First-principles data

formula; space group; case; method; remark; V/N [Å³ per atom]; experiment
MnRuP2; No. 11; -4.5% biaxial strain in the (100) plane; PET-MAD-S 1.6 (machine-learned potential); -; 11.4; -
Ge3Si5; No. 25; +4.5% biaxial strain in the (001) plane; DFT-PBEsol; -; 22.2; -
In3PSb2; Cmcm; -; MACE-MPA-0 (machine-learned potential); doubtful: the cells may differ in a second way, such as a distortion that only some of them made, so their differences needn't come from the stated change; 26.4; -
YKO2; P63/mmc; at 1.5 GPa; DFT-PBEsol; -; 18.1; -
AgAuCuSn; No. 156; -1% biaxial strain in the (0001) plane; DFT-PBEsol; -; 19.0; -
Ta3Nb2C5; No. 12; -; DFT-PBE; -; 11.2; -
K; Im-3m; -; PBE+D4; -; 70.5; volume 72.23 Å³/atom (78 K, diffraction)
K2WCl6; Fm-3m; -; DFT-PBE; -; 27.8; -